DFT results

Task: estimate the LDA result for C6FI2N3O6 (space group C2) (uniaxially strained by +2% along [001]).
Answer: theoretical E_g^dir 2.025 eV

Q: What does SCAN give for AgKO2 (space group Pmmm) (under biaxial strain of -2% in the (001) plane)?
A: The theoretical E_g^dir is 1.562 eV.

Q: What does HSE06 give for Mg2SrTe3 (space group P-3m1)?
A: The theoretical E_g^dir is 2.377 eV and the 50th-percentile optical transition energy is 5.200 eV.

Task: estimate the DD-r2SCANH result for Sr2ScIn3O8 (space group R-3m).
Answer: theoretical E_g^dir 4.694 eV

Q: What does evGW@r2SCAN give for Ca2B2SiO7 (space group P-421m) (-2% uniaxial strain along [100])?
A: The theoretical E_g^dir is 9.573 eV.

Q: What does TASK give for Al6In2Sb5As3 (space group P3m1)?
A: The theoretical E_g^dir is 0.645 eV.

Task: estimate the revM11 result for Ga3B3P2Sb4 (space group Cm).
Answer: theoretical E_g^dir 5.092 eV

Q: What does HSE06+D3 give for Sc4Se3Te3 (space group R-3m)?
A: The theoretical E_g^dir is 1.952 eV.

Q: What does HSE06 give for CdBaSeTe (space group R3m) (lattice parameters set to BaSrSeTe values)?
A: The theoretical E_g^dir is 1.745 eV.

Task: estimate the PBE0-1/3 result for La2Te2S (space group R-3m) (under biaxial strain of +3% in the (0001) plane).
Answer: theoretical E_g^dir 3.157 eV

Task: estimate the HSE06 result for AgSbS (space group Pnma).
Answer: theoretical E_g^dir 0.901 eV

Task: estimate the r2SCAN result for OsBaGeO6 (space group P312).
Answer: theoretical E_g^dir 0.288 eV

Q: What does PBEsol+D3(BJ) give for Zn3P2O8 (space group P-1) (-2.25% [010] uniaxial strain, lateral dimensions fixed)?
A: The theoretical E_g^dir is 3.753 eV.

Task: estimate the HSE06 result for Tl3AgNa2S6 (space group C2/m).
Answer: theoretical E_g^dir 1.050 eV

Q: What does r2SCAN+D3(BJ) give for cadmium stannate (space group Fddd)?
A: The theoretical E_g^dir is 1.181 eV.

Q: What does TPSSh give for Hg3Mg2SeSTe3 (space group C2221) (lattice parameters set to Mg2Cd3SeSTe3 values)?
A: The theoretical E_g^dir is 0.935 eV.

Q: What does r2SCAN give for Bi2NiRuTi2 (space group I-42d) (biaxially strained by +1.6% in the (001) plane, cell otherwise fixed)?
A: The theoretical E_g^dir is 0.624 eV.

Task: estimate the HSE06 result for CoAgRb2Cl6 (space group P-3m1).
Answer: theoretical E_g^dir 2.457 eV

Q: What does B1WC give for N2S3O2 (space group C2/c)?
A: The theoretical E_g^dir is 2.475 eV.

Q: What does r2SCAN-L give for Ge4SeTe3 (space group Cm) (under +5.4% shear between [010] and [001])?
A: The theoretical E_g^dir is 0.511 eV.

Q: What does LDA give for AsSeF (space group P21)?
A: The theoretical E_g^dir is 1.128 eV.

Task: estimate the HSE06 result for Zn2MgSSe2 (space group Cmc21).
Answer: theoretical E_g^dir 3.211 eV

Task: estimate the GW (G0W0 from r2SCAN) result for Ti2CaBaO6 (space group Pmm2).
Answer: theoretical E_g^dir 4.209 eV

Q: What does r2SCAN give for HfO2 (space group Pmn21) (+3.38% shear strain between [100] and [010])?
A: The theoretical E_g^dir is 4.616 eV.
Experimentally, unstrained HfO2 (monoclinic, P21/c) has a smallest direct gap of 5.61 eV (powder, 300 K, diffuse reflectance).

Task: estimate the HSE06 result for AgCdHgBSe4 (space group I-4).
Answer: theoretical E_g^dir 0.970 eV

Task: estimate the r2SCAN result for Au2CaSe4 (space group I41/a) (at 1 GPa).
Answer: theoretical E_g^dir 0.538 eV

Task: estimate the evGW0@r2SCAN result for C14H24Si2 (space group C2/m).
Answer: theoretical E_g^dir 7.800 eV

Task: estimate the mTASK result for Ga2S3 (space group I41md) (+2% uniaxial strain along [001]).
Answer: theoretical E_g^dir 4.189 eV
Experimentally, unstrained Ga2S3 (Cc) has a band gap of 3.2 eV.

Task: estimate the WC result for C10H8BrN3O2 (space group P21/m).
Answer: theoretical E_g^dir 2.392 eV

Q: What does GW (G0W0 from r2SCAN) give for ZnHgSSe (space group P3m1) (-3% biaxial strain in the (10-10) plane)?
A: The theoretical E_g^dir is 1.172 eV.

Task: estimate the EV93 result for C12H12N2Te2 (space group P-1) (-1.5% uniaxial strain along [001]).
Answer: theoretical E_g^dir 1.639 eV

Task: estimate the MS1 result for LiSb3O4Br2 (space group Amm2) (under biaxial strain of +2% in the (100) plane).
Answer: theoretical E_g^dir 2.616 eV